Compound, Space group, System, measured, Functional, Remark, Result
PdCu2Sn4, R-3m, -, -, PBEsol, -, electronic DOS in a window of about ±0.2 eV centered on the Fermi energy 0.367 states/eV per atom
Mn3Ge, P6_3/mmc, at 16 GPa, "Mn3Ge (hexagonal, P63/mmc) at ambient pressure: ordered moment = 2 μB (for Mn, neutron diffraction)", LDA, -, electronic DOS in a window of about ±0.2 eV centered on the Fermi energy 1.507 states/eV per atom; spin polarization around the Fermi energy 45.99 %; maximum spin magnetic moment on a single atom 1.012 μB
Ca2MoO4, I4/mmm, -, -, r2SCAN+rVV10, -, electronic DOS in a window of about ±0.2 eV centered on the Fermi energy 0.340 states/eV per atom
Ba2AuCuAs2, P-6m2, at 6 GPa, -, PBEsol, -, electronic DOS in a window of about ±0.2 eV centered on the Fermi energy 0.123 states/eV per atom
MoN, Pm-3m, -, MoN (P63mc): shear modulus = 190 GPa (ultrasonic sound velocities), PBEsol, -, electronic DOS in a window of about ±0.2 eV centered on the Fermi energy 0.385 states/eV per atom; shear modulus (VRH average) 204.4 GPa; E_Hill 510.4 GPa; energy difference ΔE with respect to the P63/mmc phase 86.72 meV per atom; isotropic Poisson ratio (VRH) 0.248; isotropic aggregate VP 8.687 km s⁻¹
LaZnGa, Imm2, -, -, r2SCAN+SOC, -, electronic DOS in a window of about ±0.2 eV centered on the Fermi energy 0.479 states/eV per atom
Mg2PdO3, Immm, +2.25% shear strain between [100] and [010], -, PBEsol, -, electronic DOS in a window of about ±0.2 eV centered on the Fermi energy 0.617 states/eV per atom; strain-induced change in total energy 1.241 meV per atom; shearing stress (τ) 1.752 GPa
TaB, Fm-3m, on the lattice of TaC, -, PBEsol, -, electronic DOS in a window of about ±0.2 eV centered on the Fermi energy 0.171 states/eV per atom; mean carrier speed at the Fermi energy 6.791 10⁵ m/s; shear modulus (VRH average) 211.8 GPa; E_Hill 532.5 GPa; c11 830.6 GPa; c12 132.8 GPa
TaAu5, P4/mmm, +1.5% uniaxial strain along [100], -, LAK, -, electronic DOS in a window of about ±0.2 eV centered on the Fermi energy 0.398 states/eV per atom
RuCo5Cu2, Immm, +3% shear strain between [001] and [100], -, r2SCAN, -, electronic DOS in a window of about ±0.2 eV centered on the Fermi energy 0.755 states/eV per atom; spin polarization around the Fermi energy -52.41 %; maximum spin magnetic moment on a single atom 1.971 μB; strain-induced change in total energy 3.709 meV per atom; shearing stress (τ) 3.418 GPa
B2 VRu, Pm-3m, "+2.4% uniaxial strain along [111], other dimensions held", -, HSE06, -, "electronic DOS in a window of about ±0.2 eV centered on the Fermi energy 1.218 states/eV per atom; mean carrier speed at the Fermi energy 3.925 10⁵ m/s; strain-induced change in total energy 6.996 meV per atom; σ (uniaxial, tension positive) 7.673 GPa"
Ca2LaPt2PdGa3, Amm2, at 3 GPa, -, rVV10, -, electronic DOS in a window of about ±0.2 eV centered on the Fermi energy 0.543 states/eV per atom
CeNi2P2, I4/mmm, -1.6% biaxial strain in the (100) plane, -, PBEsol, "doubtful: the average over energy may be far from the value at the Fermi level itself, and can even change the other way", electronic DOS in a window of about ±0.2 eV centered on the Fermi energy 0.943 states/eV per atom
Nb2TiN3, Immm, -1.5% biaxial strain in the (100) plane, -, PBEsol, -, electronic DOS in a window of about ±0.2 eV centered on the Fermi energy 0.436 states/eV per atom; strain-induced change in total energy 8.991 meV per atom; mean biaxial stress (tension positive) -9.390 GPa
MnGa4, Im-3m, +4.5% shear strain between [110] and [001], "MnGa4 (Im-3m): ordered moment = 0.8 μB (for Mn, at 1.5 K, by neutron powder diffraction, on a polycrystal)", r2SCAN+rVV10, not the ground state, electronic DOS in a window of about ±0.2 eV centered on the Fermi energy 0.281 states/eV per atom; spin polarization around the Fermi energy 67.09 %; maximum spin magnetic moment on a single atom 1.114 μB; strain-induced change in total energy 7.923 meV per atom; shearing stress (τ) 3.374 GPa
Ge3Sn4C3, R3m, at 5 GPa, -, BEEF-vdW, -, electronic DOS in a window of about ±0.2 eV centered on the Fermi energy 0.288 states/eV per atom